Simulation summary

At the HSE level, a substitutional sulfur impurity at the bromine site in H6AlO4Br (C2/c) (substitution level 1/4) shows a theoretical max. energy gap near EF of 3.038 eV, a theoretical energy gap between occupied and unoccupied states of 2.162 eV, a total magnetic moment per cell of 1 μ_B and a largest atomic spin magnetic moment of 0.607 μ_B.

At the OFR2 level, PtHf2S6 (P-3m1) shows a theoretical max. energy gap near EF of 0.876 eV and a theoretical energy gap between occupied and unoccupied states of 0.876 eV.

At the GW (G0W0@PBEsol) level, neutral strontium on the lead site in PbSr3Te4 (P4/mmm) (32-atom host supercell) shows a theoretical max. energy gap near EF of 1.833 eV and a theoretical energy gap between occupied and unoccupied states of 1.833 eV.

At the rVV10 level, Ge substituting for N (site 1 of 2) in AgC4N3 (Ima2) (1 in 12) shows a theoretical max. energy gap near EF of 1.533 eV and a theoretical energy gap between occupied and unoccupied states of 0.081 eV.

According to DD-r²SCANH, NbGaBa2O6 (P4/mmm) has a theoretical max. energy gap near EF of 2.525 eV and a theoretical energy gap between occupied and unoccupied states of 2.525 eV.

In experiments on MgSiAs2 (I-42d), the band gap is 1.83 eV. At the RS-DDH level, chalcopyrite MgSiAs2 shows a theoretical max. energy gap near EF of 1.823 eV and a theoretical energy gap between occupied and unoccupied states of 1.823 eV.

According to r²SCAN, a substitutional copper impurity at the zinc site in ZnSn2PbS4 (P1) (substitution level 1/4) has a theoretical max. energy gap near EF of 1.126 eV and a theoretical energy gap between occupied and unoccupied states of 0.000 eV.

At the HSE level, a substitutional arsenic impurity at the selenium site in CoK5SeO2 (P4/mmm) (substitution level 1/4) (remark: doubtful: the result may owe much to the strain of another method's geometry) shows a theoretical max. energy gap near EF of 1.605 eV and a theoretical energy gap between occupied and unoccupied states of 0.321 eV.

According to revTPSS, Pb2InI5 (Fmmm) has a theoretical max. energy gap near EF of 1.906 eV and a theoretical energy gap between occupied and unoccupied states of 1.906 eV.

Experiment gives SnO2 (Pbcn) a band gap of 3.74 eV (film, optical transmission). According to DD-RSH-CAM, a substitutional lutetium impurity at the tin site in columbite-type SnO2 (substitution level 1/8) has a theoretical max. energy gap near EF of 2.587 eV, a theoretical energy gap between occupied and unoccupied states of 0.917 eV, a total magnetic moment per cell of 1 μ_B and a largest atomic spin magnetic moment of 0.440 μ_B.

According to r²SCAN, a substitutional tin impurity at the gallium site in Al2GaInP4 (P2221) (substitution level 1/4) has a theoretical max. energy gap near EF of 1.664 eV and a theoretical energy gap between occupied and unoccupied states of 0.000 eV.

According to HSE, Pb substituting for Ga in Sr2ScGaO5 (Cm) (1 in 4) has a theoretical max. energy gap near EF of 2.151 eV, a theoretical energy gap between occupied and unoccupied states of 1.326 eV, a total magnetic moment per cell of 1 μ_B and a largest atomic spin magnetic moment of 0.188 μ_B.

At the HSE level, neutral zirconium on the strontium site in SnZrSr2O6 (C2/m) (30-atom host supercell) shows a theoretical max. energy gap near EF of 2.591 eV and a theoretical energy gap between occupied and unoccupied states of 2.528 eV.

At the HSE level, a substitutional rubidium impurity at the sodium site in ZnLiNaTe2 (P3m1) (substitution level 1/9) shows a theoretical max. energy gap near EF of 1.736 eV and a theoretical energy gap between occupied and unoccupied states of 1.736 eV.

At the CAM-B3LYP level, a substitutional antimony impurity at the zinc site (next to 4 S) in Zn3S2Se (P31m) (doped with 16.7% antimony) (remark: doubtful: the cells may differ in a second way, such as a distortion that only some of them made, so their differences needn't come from the stated change) shows a theoretical max. energy gap near EF of 1.056 eV.

At the DD-RSH-CAM level, a neutral chlorine vacancy defect in Ca2NCl (P63/mmc) (32-atom host supercell) (remark: doubtful) shows a theoretical max. energy gap near EF of 1.496 eV.